How well do first-principles methods describe Li2Pb9(P4O13)2(P2O7)2 (P-1)?

Volume
- calculated, r²SCAN: 13.65 Å³/atom
- experiment: 13.73 Å³/atom (296 K, diffraction)